CdI2-type PtSe<sub>2</sub>, 2D sheet, 1 ML
functional: MACE-MPA-0 (machine-learned potential)
remark: doubtful: it includes the strain energy of another functional's geometry
E<sub>form</sub>: -0.36 eV atom⁻¹

WTiC<sub>2</sub> (R-3m, no. 166)
functional: PET-OMat-S (machine-learned potential)
E<sub>form</sub>: -0.45 eV atom⁻¹

ZnCo<sub>5</sub>O<sub>8</sub> (F-43m, no. 216)
functional: GGA-PBEsol
E<sub>form</sub>: -1.21 eV atom⁻¹

ordered Hf<sub>0.5</sub>Ti<sub>0.5</sub>SnS<sub>4</sub> (C2/m, no. 12)
functional: GGA-PBEsol
E<sub>form</sub>: -0.97 eV atom⁻¹

ordered Ba<sub>0.5</sub>Sr<sub>0.5</sub>Hf<sub>3</sub>O<sub>6</sub> (R3m, no. 160)
functional: GGA-PBEsol
remark: doubtful: it includes the strain energy of another functional's geometry
E<sub>form</sub>: -2.94 eV atom⁻¹

BaLa2HfO6 (P21/c)
functional: WC
remark: doubtful: it includes the strain energy of another functional's geometry
E<sub>form</sub>: -3.42 eV atom⁻¹

Pt<sub>3</sub>MoSSe<sub>4</sub>Te<sub>3</sub> (Pm, no. 6)
functional: MACE-MPA-0 (machine-learned potential)
remark: doubtful: it includes the strain energy of another functional's geometry
E<sub>form</sub>: -0.15 eV atom⁻¹

Ga<sub>2</sub>AlN<sub>3</sub> (Cmc2<sub>1</sub>, no. 36)
functional: DFT-LDA
remark: doubtful: it includes the strain energy of another functional's geometry
E<sub>form</sub>: -1.29 eV atom⁻¹

Pd<sub>6</sub>SiGe<sub>2</sub> (P-6, no. 174)
functional: GGA-PBEsol
E<sub>form</sub>: -0.64 eV atom⁻¹

D022 Al<sub>3</sub>V (I4/mmm, no. 139)
functional: PET-OMat-S (machine-learned potential)
E<sub>form</sub>: -0.28 eV atom⁻¹
observed: formation enthalpy = -111 kJ/mol (at 298 K, by calorimetry)

Ni2Ge3 (P-3m1)
functional: optB88-vdW
remark: doubtful: it includes the strain energy of another functional's geometry
E<sub>form</sub>: -0.04 eV atom⁻¹

ordered W<sub>0.5</sub>Mo<sub>0.5</sub>S<sub>2</sub> (Pmma, no. 51)
functional: PBE+D3(BJ)
E<sub>form</sub>: -0.98 eV atom⁻¹

CsRbSnCl6 (F-43m)
functional: GGA-PBE
E<sub>form</sub>: -1.51 eV atom⁻¹

NbSeTe (P6<sub>3</sub>mc, no. 186), 2D sheet, 1 ML
functional: rev-vdW-DF2
E<sub>form</sub>: -0.55 eV atom⁻¹

L12 Ni<sub>3</sub>Fe
functional: r²SCAN
remark: doubtful: it includes the strain energy of another functional's geometry
E<sub>form</sub>: -0.13 eV atom⁻¹

Pb<sub>3</sub>SiGe<sub>2</sub>Sn<sub>2</sub> (Fmm2, no. 42)
functional: PET-OMAD-S (machine-learned potential)
E<sub>form</sub>: 0.22 eV atom⁻¹